Calculated properties

| Compound | Symmetry | System | Method | Remark | Result | lab value |
|---|---|---|---|---|---|---|
| Al8Te3Se3S2 | Pm, No. 6 | - | PBE+D4 | - | theoretical electronic band gap 0.97 eV | - |
| BiSbSeTe2 | Cm, No. 8 | I_{Se} (3-fold site), 1/6 substitution | r2SCAN+D3(BJ) | - | theoretical largest Eg near the Fermi energy 0.279 eV; theoretical E_LUMO − E_HOMO 0.000 eV | - |
| Si6SnGe5 | P31m, No. 157 | - | PET-OMat-S (machine-learned potential) | - | longitudinal sound velocity vl (polycrystalline) 5.786 km s⁻¹; polycrystalline transverse sound velocity 3.474 km s⁻¹; Debye characteristic temperature from elastic data 403.2 K | - |
| GeSi5N8 | Pm, No. 6 | neutral Ge_{Si} (site 2 of 5), 28-atom simulation cell | DFT (PBE) | - | average displacement of first-nearest-neighbor atoms away from the defect site 0.083 Å; max. displacement of host atoms 0.095 Å | - |
| In2AlAs2Sb | Imm2, No. 44 | Ge_{In} (next to 4 As), 1/10 substitution | DFT (PBE) | - | theoretical E_LUMO − E_HOMO 0.000 eV | - |
| MgScAlO4 | R3m | neutral O vacancy (next to 1 Mg and 3 Sc), 28-atom cell | DFT (PBEsol) | - | average displacement of first-nearest-neighbor atoms away from the defect site -0.012 Å; max. displacement of host atoms 0.195 Å | - |
| CsRbSnBr6 | F-43m | - | MACE-MPA-0 (machine-learned potential) | - | atomic volume 38.5 A^3/atom | - |
| Ga2AlPAs2 | Imm2, No. 44 | neutral P_{Ga}, 30 atoms per supercell, pure elements as reference | PW91 | doubtful: it includes the strain energy of another functional's geometry | energy of formation 2.41 eV | - |
| TaZrCu intermetallic | I4mm, No. 107 | (100) face, 4.3 Å thick film | DFT (PBE) | doubtful: it includes the strain energy of another functional's geometry | E_surf 2.24 J/m^2 | - |
| SiGe | C2/m, No. 12 | (100) face, 11.9 Å slab, dangling bonds saturated with H | PBE0@PBE | - | theoretical minimum vertical band gap 2.237 eV | - |
| Re2C (rhenium carbide) | P63/mmc, No. 194 | (10-10) face, 5.0 Å thick film | r2SCAN meta-GGA | - | near-Fermi-level density of states (DOS, window half-width ≈ 0.2 eV) 0.632 states/eV per atom | - |
| MgSc4In2HfO12 | C2 | - | WC | - | me* 0.50 m_e | - |
| rock-salt PbTe | Fm-3m | (001) surface, 16.1 Å film | HSE06 hybrid DFT | - | electron affinity 3.59 eV | PbTe (cubic, Fm-3m): electron affinity 4.6 eV (298 K) |
| MgZn4O5 (magnesium zinc oxide) | I-4, No. 82 | (100) face, 3.6 Å thick film | MACE-MPA-0 (machine-learned potential) | - | E_surf 1.65 J/m^2 | - |
| Sc2InN3 | P-3m1 | Zn substituting for In, 1 in 6 | DFT (PBE) | doubtful | substitution energy 0.79 eV | - |
| SnSe2O6 | P21/c, No. 14 | - | DFT (PBEsol) | - | lattice parameter a 4.809 Å; lattice parameter b 8.595 Å; lattice parameter c 7.015 Å; angle between the a and c axes of the conventional cell 110.9 degrees | a = 4.784, b = 8.529, c = 6.943 Å (single crystal, single-crystal X-ray diffraction, on the paper's own axes) |
| Ti3AlC | Pm-3m | neutral C vacancy, 35-atom cell | DFT-LDA | - | near-Fermi-level density of states (DOS, window half-width ≈ 0.4 eV) 0.763 states/eV per atom | - |
| TiAl3O6 (titanium aluminum oxide) | R3, No. 146 | - | BLYP | - | magnetization M 0.10 μ_B/atom | - |
| breithauptite (nickel antimonide) | - | (10-10) face, 10.3 Å thick film | DFT (PBE) | - | average distance from each atom to its closest neighbor 2.556 Å; slab thickness d between the centres of the outermost atoms 8.883 Å; minimum interatomic distance 2.507 Å | - |
| NiCuAl2 intermetallic | P4/mmm, No. 123 | (110) face, 8.3 Å thick film | DFT (PBEsol) | doubtful: it includes the strain energy of another functional's geometry | E_surf 1.56 J/m^2 | - |
| InGaPAs | R3m, No. 160 | Te_{P}, 1/7 substitution | DFT (PBE) | - | lattice parameter a 4.189 Å; lattice parameter c 20.55 Å; average bond length at the dopant site (4 nearest neighbors) 2.832 Å; per-atom volume change ΔV/V0 3.706 % | - |
| Pt4BiSb7 (platinum bismuth antimonide) | R3, No. 146 | - | r2SCAN meta-GGA | - | atomic volume 23.3 A^3/atom | - |
| CdHg2Te3 (cadmium mercury telluride) | P3m1, No. 156 | Br_{Te} (next to 4 Hg), 1/12 substitution | r2SCAN+D3(BJ) | - | theoretical E_LUMO − E_HOMO 0.000 eV | - |
| CdBiO2Cl | P21/m | sheet, 2 layers | PBE+D3(BJ) | - | electron affinity 4.03 eV | - |